DFT results

GaAl5Sb6 (#115) was studied in DFT-r2SCAN (remark: without LO-TO splitting), where its ω_max(Γ) equals 343 cm⁻¹.
HfSnPt2Se8 (#10) was studied in MACE-MPA-0+D3(BJ) (machine-learned potential) (remark: without LO-TO splitting), where its ω_max(Γ) equals 227 cm⁻¹.
KNa2P (#59) was studied in DFT-PBEsol (remark: without LO-TO splitting), where its ω_max(Γ) equals 230 cm⁻¹.
Within HSE06+D3(BJ), 1T-NbTe2 (#164) (uniaxial strain ε = -0.5% along [1-100]) (remark: without LO-TO splitting) is found to have an ω_max(Γ) of 283 cm⁻¹. In the lab, unstrained NbTe2 (monoclinic distorted 1T, C2/m) shows a highest zone-centre phonon of 254.1 cm⁻¹ (Raman spectroscopy).
fluorite-type BaBr2 (#225) was studied in DFT (LDA) (remark: without LO-TO splitting), where its ω_max(Γ) equals 111 cm⁻¹.
FeCo2Ga (Fm-3m) (+0.75% uniaxial strain along [111]) was studied in DFT-PBEsol (remark: without LO-TO splitting), where its ω_max(Γ) equals 266 cm⁻¹.
BaCuBiTe3 (#11) was studied in PET-OMat-S (machine-learned potential) (remark: without LO-TO splitting), where its ω_max(Γ) equals 153 cm⁻¹.
Within DFT-r2SCAN, TaTiFe4 (F-43m) (on the lattice of HfTiFe4) (remark: doubtful; without LO-TO splitting) is found to have an ω_max(Γ) of 385 cm⁻¹.
Within DFT-r2SCAN, BaMg3La2 (#123) (uniaxial strain ε = -3% along [110]) (remark: without LO-TO splitting) is found to have an ω_max(Γ) of 211 cm⁻¹.
GeSi4C5 (I-4m2) was studied in DFT-PBEsol (remark: without LO-TO splitting), where its ω_max(Γ) equals 910 cm⁻¹.
Lu2In2S (R-3m) was studied in SevenNet-l3i5 (machine-learned potential) (remark: without LO-TO splitting), where its ω_max(Γ) equals 251 cm⁻¹.
Within SevenNet-l3i5 (machine-learned potential), LaPdGa (#12) (remark: without LO-TO splitting) is found to have an ω_max(Γ) of 186 cm⁻¹.
Within DFT-HSE06, L1₁-ordered PtCu ((11-20)-plane biaxial strain: +4.5%) (remark: without LO-TO splitting) is found to have an ω_max(Γ) of 171 cm⁻¹.
Within DFT-PBEsol, Ti2HfNbRu4 (#123) (remark: without LO-TO splitting) is found to have an ω_max(Γ) of 300 cm⁻¹.
Within PET-MAD-S 1.6 (machine-learned potential), Cu5In (C2/m) (remark: without LO-TO splitting) is found to have an ω_max(Γ) of 233 cm⁻¹.
PdPt5Ag2 (#71) was studied in PET-OMat-S (machine-learned potential) (remark: without LO-TO splitting), where its ω_max(Γ) equals 208 cm⁻¹.
Within DFT-r2SCAN, Y2Si2O7 (#227) (remark: without LO-TO splitting) is found to have an ω_max(Γ) of 773 cm⁻¹.
BaPdSb2 (#63) was studied in DFT-PBEsol (remark: without LO-TO splitting), where its ω_max(Γ) equals 174 cm⁻¹.
Within PET-OMat-S (machine-learned potential), AgCuZnSnSe4 (I-4) (remark: without LO-TO splitting) is found to have an ω_max(Γ) of 202 cm⁻¹.
Within PET-MAD-S 1.6 (machine-learned potential), In5AlP4As2 (#156) ((0001)-plane biaxial strain: +0.8%) (remark: without LO-TO splitting) is found to have an ω_max(Γ) of 421 cm⁻¹.
In4GaP4Bi (#44) was studied in DFT-PBEsol (remark: without LO-TO splitting), where its ω_max(Γ) equals 318 cm⁻¹.
Within DFT-PBEsol, LaScPt2Ga2 (#164) (remark: without LO-TO splitting) is found to have an ω_max(Γ) of 239 cm⁻¹.
Ti4ZnC2Sb (#187) was studied in DFT-PBEsol (remark: without LO-TO splitting), where its ω_max(Γ) equals 631 cm⁻¹.
Y2Te3 (Fddd) was studied in DFT-r2SCAN (remark: without LO-TO splitting), where its ω_max(Γ) equals 188 cm⁻¹.